hexagonal CoNbSe₄ in P6̄m2 by rev-vdW-DF2 => lattice constant a 3.432 Å, lattice constant c 11.54 Å, density 6.598 g/cm³, mean distance to the nearest neighbour 2.497 Å, shortest distance from Co to its first shell of neighbours 2.392 Å, longest distance from Co to its first shell of neighbours 2.392 Å
monoclinic Pb₃Hg₂Te₅ in C2/m, under biaxial strain of -1.2% in the (100) plane by PBEsol => lattice constant a 14.75 Å, lattice constant b 4.402 Å, lattice constant c 10.68 Å, density 9.072 g/cm³, mean distance to the nearest neighbour 3.069 Å, shortest distance from Pb to its first shell of neighbours 3.162 Å
Cu2Mn2AsSb in P4mm, -1.2% uniaxial strain along [001] by PBEsol (remark: not the ground state) => lattice constant a 3.820 Å, lattice constant c 6.246 Å, density 7.900 g/cm³, mean distance to the nearest neighbour 2.541 Å, shortest distance from Mn to its first shell of neighbours 2.459 Å, longest distance from Mn to its first shell of neighbours 2.829 Å
monoclinic MgGeTe₃ in Pm, under biaxial strain of -1.2% in the (001) plane by rev-vdW-DF2 => lattice constant a 9.883 Å, lattice constant b 4.275 Å, lattice constant c 14.02 Å, density 5.380 g/cm³, mean distance to the nearest neighbour 2.827 Å, shortest distance from Te to its first shell of neighbours 2.786 Å
tetragonal Al₃PAs₂ in I4̄m2 by PBE => lattice constant a 4.001 Å, lattice constant c 16.95 Å, density 3.204 g/cm³, mean distance to the nearest neighbour 2.439 Å
rhombohedral Pb₂HfTiO₆ in R3m by PBEsol => lattice constant a 5.680 Å, lattice constant c 14.07 Å, density 9.335 g/cm³, mean distance to the nearest neighbour 2.061 Å, shortest distance from Hf to its first shell of neighbours 2.006 Å, longest distance from Hf to its first shell of neighbours 2.143 Å
monoclinic MgBiSbSe₄ in C2/m, ε_[100] = +1%, uniaxial by PBE => lattice constant a 13.61 Å, lattice constant b 4.062 Å, lattice constant c 15.89 Å, density 5.612 g/cm³, mean distance to the nearest neighbour 2.706 Å, shortest distance from Se to its first shell of neighbours 2.638 Å
monoclinic In₅P₃As₂ in Cm, ε_[001] = -0.5%, uniaxial by r2SCAN => lattice constant a 14.03 Å, lattice constant b 4.240 Å, lattice constant c 10.32 Å, density 5.072 g/cm³, mean distance to the nearest neighbour 2.572 Å, shortest distance from As to its first shell of neighbours 2.625 Å
delafossite LaCuO2 in R-3m by r2SCAN => lattice constant a 3.845 Å, lattice constant c 16.95 Å, density 5.383 g/cm³, mean distance to the nearest neighbour 1.964 Å; vs expt.: a = 3.833, c = 17.092 Å (delafossite)
orthorhombic Pb₃ZrTi₂O₉ in Pmm2 by r2SCAN => lattice constant a 3.979 Å, lattice constant b 11.83 Å, lattice constant c 4.320 Å, density 7.779 g/cm³, mean distance to the nearest neighbour 2.024 Å, shortest distance from O to its first shell of neighbours 1.761 Å
Pb2SnTiO6 in P21/c by PBEsol => lattice constant a 8.044 Å, lattice constant b 5.632 Å, lattice constant c 5.613 Å, density 8.843 g/cm³, mean distance to the nearest neighbour 2.104 Å, β of the conventional cell 90.31 °
hexagonal MnTe (manganese telluride) in P6₃/mmc, under biaxial strain of +3% in the (112̄0) plane by PBEsol => lattice constant a 4.043 Å, density 6.888 g/cm³, mean distance to the nearest neighbour 2.788 Å, shortest distance from Mn to its first shell of neighbours 2.788 Å, strain normal to the (11-20) plane -1.847 %; vs expt.: unstrained MnTe (NiAs type, P63/mmc): a = 4.132, c = 6.712 Å; unstrained MnTe (hexagonal, P63/mmc): density 6 g/cm³ (298 K)
orthorhombic PdNiSi₂ in Pmn2₁ by PBE => lattice constant a 3.409 Å, lattice constant b 5.435 Å, lattice constant c 5.920 Å, density 6.700 g/cm³, mean distance to the nearest neighbour 2.358 Å, shortest distance from Ni to its first shell of neighbours 2.359 Å
orthorhombic Ti₄CN₃ in Cmmm, ε_[001] = +2.4%, uniaxial by PBE => lattice constant a 6.003 Å, lattice constant b 8.511 Å, lattice constant c 3.089 Å, density 5.166 g/cm³, mean distance to the nearest neighbour 2.124 Å, shortest distance from N to its first shell of neighbours 2.128 Å
hexagonal GaAs (gallium arsenide) in P6₃/mmc, pressurized to 4 GPa by PBEsol => lattice constant a 3.643 Å, lattice constant c 6.290 Å, density 6.644 g/cm³, mean distance to the nearest neighbour 2.626 Å, shortest distance from As to its first shell of neighbours 2.626 Å, longest distance from As to its first shell of neighbours 2.626 Å; vs expt.: GaAs (F-43m) at ambient pressure: density 5.32 g/cm³ (semi-insulating)
Li3Au in Fm-3m by PBEsol (remark: doubtful) => lattice constant a 6.210 Å, mean distance to the nearest neighbour 2.689 Å; vs expt.: a = 6.302 Å (Fe3Al type (D0_3))
hcp Y in P63/mmc, -1.2% biaxial strain in the (0001) plane by PBEsol => lattice constant a 3.550 Å, lattice constant c 5.632 Å, density 4.803 g/cm³, mean distance to the nearest neighbour 3.483 Å, shortest distance from Y to its first shell of neighbours 3.483 Å, longest distance from Y to its first shell of neighbours 3.550 Å; vs expt.: unstrained Y (hexagonal, P63/mmc): a = 3.65 Å; unstrained Y (α, hcp, P63/mmc): density 4.469 g/cm³
Pt2Al3 in P-3m1, at 12 GPa by r2SCAN => lattice constant a 4.117 Å, lattice constant c 5.101 Å, density 10.45 g/cm³, mean distance to the nearest neighbour 2.461 Å, shortest distance from Pt to its first shell of neighbours 2.446 Å, longest distance from Pt to its first shell of neighbours 2.921 Å; vs expt.: Pt2Al3 (Ni2Al3 type, P-3m1) at ambient pressure: a = 4.207, c = 5.173 Å (powder XRD with LaB6 standard); Pt2Al3 (phase not stated) at ambient pressure: density 9.862 g/cm³ (phase stable below 1794 K, X-ray)
BaSrZr2O6 in Amm2, -1.5% biaxial strain in the (001) plane by LDA => lattice constant a 8.117 Å, lattice constant b 5.742 Å, lattice constant c 5.926 Å, density 6.053 g/cm³, mean distance to the nearest neighbour 2.165 Å, shortest distance from Zr to its first shell of neighbours 2.015 Å
monoclinic SiGe in Cm by PBE => lattice constant a 13.16 Å, lattice constant b 3.969 Å, lattice constant c 9.714 Å, density 3.786 g/cm³, mean distance to the nearest neighbour 2.405 Å, β of the conventional cell 119.5 °
rhombohedral CrBr₃ (chromium tribromide) in R3̄ by rev-vdW-DF2 => lattice constant a 6.322 Å, lattice constant c 18.22 Å, density 4.609 g/cm³, mean distance to the nearest neighbour 2.503 Å, shortest distance from Br to its first shell of neighbours 2.503 Å, longest distance from Br to its first shell of neighbours 2.505 Å; vs expt.: a = 6.26, c = 18.2 Å (BiI3 type, rhombohedral, hexagonal axes), density 4.63 g/cm³
tetragonal MgLaYO₄ in I4mm, pressurized to 4 GPa by r2SCAN => lattice constant a 3.794 Å, lattice constant c 12.09 Å, density 6.031 g/cm³, mean distance to the nearest neighbour 2.061 Å, shortest distance from Mg to its first shell of neighbours 1.897 Å, longest distance from Mg to its first shell of neighbours 2.276 Å
AlCu in R-3m, +1% uniaxial strain along [0001] by PBE => lattice constant a 2.774 Å, lattice constant c 12.50 Å, density 5.413 g/cm³, mean distance to the nearest neighbour 2.628 Å, shortest distance from Al to its first shell of neighbours 2.628 Å, longest distance from Al to its first shell of neighbours 2.774 Å; vs expt.: unstrained AlCu (η, C2/m): density 5.31 g/cm³
orthorhombic perovskite barium titanate by PBEsol => lattice constant a 3.961 Å, lattice constant b 5.684 Å, lattice constant c 5.707 Å, density 6.028 g/cm³, mean distance to the nearest neighbour 2.071 Å, shortest distance from O to its first shell of neighbours 1.866 Å; vs expt.: a = 3.983, b = 5.675, c = 5.695 Å (diffraction, on the paper's own axes); BaTiO3 (P4mm): density 6012 kg/m³